DFT results

With GGA-PBEsol, we obtain for HfCo₃B₂ [P6/mmm, no. 191] (on the lattice of VCo3B2) a magnetization M of 0.00 μ_B/atom.
Calculations on BaLa2FeO6 [R-3] (on the lattice of BaSc2FeO6) with rSCAN yield a magnetization M of 0.20 μ_B/atom.
With r²SCAN, we obtain for LaMn₁₂ [I4/mmm, no. 139] (remark: doubtful) a magnetization M of 1.22 μ_B/atom.
Calculations on TiN [P6̄m2, no. 187] (on the lattice of MoN) with GGA-PBEsol yield a magnetization M of 0.29 μ_B/atom.
With r²SCAN, we obtain for Mn₂Li₅Ga [Pbam, no. 55] a magnetization M of 0.00 μ_B/atom.
With r2SCAN-L, we obtain for Fe₄Al [I4/m, no. 87] a magnetization M of 1.82 μ_B/atom.
With LDA, we obtain for Ti3VS3Se5 [P3m1] a magnetization M of 0.05 μ_B/atom.
Calculations on Sr3V2Se7 [I4/mmm] with GGA-PBEsol yield a magnetization M of 0.19 μ_B/atom.
With PBEsol+SOC, we obtain for Mn₂FeNi₉ [P3̄m1, no. 164] a magnetization M of 1.22 μ_B/atom.
With rVV10, we obtain for MoBr₄ [C2/m, no. 12] (-0.8% uniaxial strain along [001]) a magnetization M of 0.20 μ_B/atom.
With LDA, we obtain for Nb₂CoSb [P2₁/m, no. 11] a magnetization M of 0.16 μ_B/atom.
Calculations on Hf₃VS₈ [R3̄m, no. 166] with r2SCAN+D3(BJ) (remark: doubtful) yield a magnetization M of 0.08 μ_B/atom.
With GGA-PBEsol, we obtain for Ti₂Cu₃ [P4/nmm, no. 129] a magnetization M of 0.07 μ_B/atom.
Calculations on WCr₂PtC [P4/mmm, no. 123] (+1% biaxial strain in the (001) plane) with r2SCAN+rVV10 yield a magnetization M of 0.00 μ_B/atom.
With GGA-PBEsol, we obtain for TiNiO₃ [R3c, no. 161] (remark: not the ground state) a magnetization M of 0.40 μ_B/atom. Experiment gives TiNiO3 (R-3) a saturation moment per atom of 0.446 μB (in a saturating field, 1.5 K, pulsed-field magnetisation).
With SCAN0, we obtain for CrO [P42/mmc] (-2.4% biaxial strain in the (001) plane) a magnetization M of 0.00 μ_B/atom.
Calculations on Fe₈GaP₄ [I4/m, no. 87] with r²SCAN yield a magnetization M of 1.09 μ_B/atom.
With r²SCAN, we obtain for NiAgRh₃ [Cm, no. 8] a magnetization M of 0.33 μ_B/atom.
Calculations on TiBi2FeO6 [R-3] (-3% biaxial strain in the (0001) plane) with GGA-PBEsol yield a magnetization M of 0.40 μ_B/atom.
Calculations on HfNiSiAs [P4/nmm, no. 129] with GGA-PBEsol yield a magnetization M of 0.04 μ_B/atom.
Calculations on NiOF₃ [C2/m, no. 12] (-2.4% uniaxial strain along [010], other dimensions held) with rVV10 (remark: doubtful: the cell isn't fully relaxed) yield a magnetization M of 0.40 μ_B/atom.
Calculations on MnFeSn [Pnma] with optPBE-vdW yield a magnetization M of 1.62 μ_B/atom.
Calculations on VPtSe₃Te [C2/m, no. 12] with rev-vdW-DF2 yield a magnetization M of 0.21 μ_B/atom.
Calculations on AlCoNi₂C [P4/mmm, no. 123] with HSE yield a magnetization M of 0.36 μ_B/atom.
Calculations on CoPd₂ [I4/mmm, no. 139] with rSCAN yield a magnetization M of 0.90 μ_B/atom.
With LDA, we obtain for monoclinic NaNiO₂ (+0.75% biaxial strain in the (001) plane) a magnetization M of 0.25 μ_B/atom.
With LDA, we obtain for TiBrI₂ [Ama2, no. 40] (+3% uniaxial strain along [010]) (remark: doubtful: the k-mesh, or the interpolation on it, may be too coarse) a magnetization M of 0.12 μ_B/atom.
With r²SCAN, we obtain for FeCo₃Ge [Cmcm, no. 63] (at 2 GPa) a magnetization M of 1.51 μ_B/atom.
Calculations on BaRuCoO₆ [P3̄1m, no. 162] with HSE yield a magnetization M of 0.17 μ_B/atom.
Calculations on Rb2MoBr5I [I4mm] with mBEEF yield a magnetization M of 0.22 μ_B/atom.
With LDA, we obtain for Cr₂BiTe₆ [P3̄1m, no. 162] (spins alternating (11-20) planes) a magnetization M of 0.00 μ_B/atom.
With GAM, we obtain for MnFe₂PtPd₂ [P2/m, no. 10] (on the lattice of MnFe2PtNi2) a magnetization M of 1.77 μ_B/atom.